Calculated properties

DFT (LDA) predicts that Sb on the Ge site (Sb(Ge)) in GeSi₂O₆ (space group C2, #5) (1 out of 4) has a net magnetic moment of the simulation cell (spin only) of 1 Bohr magnetons and a largest local magnetic moment (spin contribution) of 0.195 Bohr magnetons.
DFT-r2SCAN gives the (100) face of ordered Sn₀.₅Ge₀.₅ (space group Pmna, #53) (H-capped slab of thickness 4.3 Å) an electron affinity (EA) of 3.32 eV.
DFT (LDA) predicts that the (001) face of elemental silicon-II (d_slab = 6.6 Å) has a ⟨dNN⟩ of 2.403 Å, a film thickness (nucleus to nucleus) of 5.327 Å and a minimum distance between any two atoms of 2.366 Å.
DFT-PBEsol predicts that a neutral Zn vacancy (site 1 of 2) in Zn3SiGe2N6 (space group C2/m) (36-atom cell, from the pure elements) has a defect formation energy of 2.08 eV.
PET-OMat-S (machine-learned potential) predicts that AlGa₃PAs₂Sb (space group Cm, #8) has a B0 of 59 GPa.
PBE0@PBE predicts that a sheet of WMoSe2Te2 (space group Pm) (3 layers) (remark: doubtful) has an ionization energy of 5.39 eV.
HSE06@PBE gives the (112̄0) face of magnesium silicon nitride (space group P3m1, #156) (d_slab = 4.7 Å) an ionization energy of 6.05 eV.
PET-OMat-S (machine-learned potential) predicts that Ru substituting for Ir in SrIr2 (space group Fd-3m) (1 in 16) has a substitution energy E_sub of 0.86 eV.
DFT-PBE gives the (010) face of PtPd₃Ni₂Si₃ (space group Amm2, #38) (d_slab = 10.6 Å) a DOS near EF (about ±0.2 eV) of 0.310 states/eV per atom.
DFT-PBEsol gives the (112̄0) face of beta-potassium bismuth disulfide (d_slab = 10.2 Å) an ionization energy of 4.39 eV.
DFT (LDA) gives the (010) face of Ca₂AgSi (space group Amm2, #38) (d_slab = 7.8 Å) (remark: doubtful: it includes the strain energy of another functional's geometry) a γ_surf of 0.89 J m⁻².
DFT-PBEsol predicts that the (100) face of LaSi₂TaO₈ (space group I4̄m2, #119) (d_slab = 6.9 Å) has an electron affinity (EA) of 4.07 eV.
DFT-PBE predicts that CuAg₄Al (space group Pm, #6) has an average distance between Ag and its 12 nearest neighbours of 2.866 Å.
PET-OMat-S (machine-learned potential) gives VMoCo₃Ni (space group C2, #5) an isotropic aggregate VS of 3.067 km/s and an elastic Debye temperature θD of 449.7 K.
DFT-PBE predicts that a neutral H vacancy (V(H)) (4-fold site) in LaScH₄ (space group R3̄m, #166) (24-site supercell) has a largest atomic shift in the host crystal of 0.055 Å.
MACE-MPA-0 (machine-learned potential) predicts that the (100) surface of TiNiGeSi (space group Pmn21) (5.8 Å film) has a γ_surf of 1.28 J m⁻².
DFT-PBE gives the (0001) face of yttrium(III) oxide (space group R3̄c, #167) (d_slab = 5.1 Å) a γ_surf of 1.27 J m⁻². As measured, Y2O3 (cubic, Ia-3) has a mean surface energy of 1.66 J/m² (surface enthalpy).
DFT-PBEsol predicts that C₃Si₅ (space group Amm2, #38) has a DOS near EF (about ±0.4 eV) of 0.103 states/eV per atom.
DFT-PBEsol predicts that antiperovskite Co₃InN has a DOS near EF (about ±0.4 eV) of 0.783 states/eV per atom, a spin polarization P close to the Fermi level of -36.39 %, a frequency of the highest optical mode at Γ in the computed cell of 630.2 cm⁻¹ and a largest local magnetic moment (spin contribution) of 0.820 Bohr magnetons.
HSEsol predicts that PbSe (space group Cmcm) has a calculated minimum direct band gap of 1.181 eV. As measured, PbSe (rocksalt, Fm-3m) has a smallest direct gap of 0.29 eV (300 K, direct).
DFT-r2SCAN gives Hf₃ZrTi₂N₆ (space group Pm, #6) (remark: doubtful: it includes the strain energy of another functional's geometry) a formation energy referenced to the P2/m phases of HfTiN₂ and HfZrN₂ of 11.53 meV/atom.
DFT-PBE gives BaZrAl₄Ge₄ (space group P2/m, #10) an a of 7.016 Å, a cell length b of 4.251 Å, a cell parameter along the c axis of 7.386 Å, a ρ of 4.726 g/cc, a ⟨dNN⟩ of 2.631 Å and a conventional unit cell angle β of 90.59 °.
DFT-PBEsol gives W on the Ru site (W(Ru)) in ruthenium oxide (space group P4₂/mnm, #136) (1 out of 8) an a of 4.535 Å, a cell parameter along the c axis of 3.051 Å, an average of the 6 shortest interatomic distances from the doping site of 1.940 Å and a relative change in volume per atom of 1.665 %.
DFT-PBEsol predicts that a neutral vanadium-on-Ta antisite (14-fold site) in Ta₃V (space group P2/m, #10) (-0.8% equibiaxial strain in (001) ∥ cubic {211}, supercell size: 32 atoms) has a DOS near EF (about ±0.4 eV) of 1.398 states/eV per atom.
PBE+D3 predicts that Pb on the In site (Pb(In)) (site 1 of 2) in ordered In₀.₅Ga₀.₅P (space group R3m, #160) (1 out of 8) has a calculated widest gap in the density of states around EF of 0.291 eV and a calculated E_gap (HOMO-LUMO) of 0.000 eV. As measured, undoped In0.5Ga0.5P (alloy) has a band gap of 1.99 eV (13 K, direct).
WC gives 2H-carborundum (space group P6₃mc, #186) a mean atomic volume of 10.5 Å^3/atom. Measurements on it find a volume of 10.34 Å³/atom (diffraction).
DFT-PBE gives the (112̄0) face of SnGeSeTe (space group R3m, #160) (d_slab = 10.6 Å) an electron affinity (EA) of 4.12 eV.
PBE+D3(BJ) gives a 2D form of beta-indium(II) selenide (space group P6₃/mmc, #194) (3-layer stack) a cleaving energy of 0.30 J m⁻².
DFT-r2SCAN gives the (010) face of ZrTiNbN₃ (space group Imm2, #44) (d_slab = 6.6 Å) an electron work function of 2.49 eV.
DFT-PBEsol predicts that a neutral F interstitial (Fᵢ) in Li₈TiO₆ (space group P6₃cm, #185) (30-site supercell) has a largest atomic shift in the host crystal of 1.835 Å.
DFT (LDA) gives TiSnGe₄Si₂O₁₆ (space group Pmm2, #25) (remark: doubtful: it includes the strain energy of another functional's geometry) a formation energy referenced to the Pmmn phases of SnGe₂SiO₈ and TiGe₂SiO₈ of 3.064 meV/atom.
DFT-PBEsol predicts that a film with its surfaces parallel to the (100) planes of TaW (thickness ~11 Å, Nb replacing the outermost W atoms) has a ⟨dNN⟩ of 2.728 Å, a z_max − z_min of the atomic positions of 9.541 Å and a substituent–host nearest-neighbor distance in the film of 2.685 Å.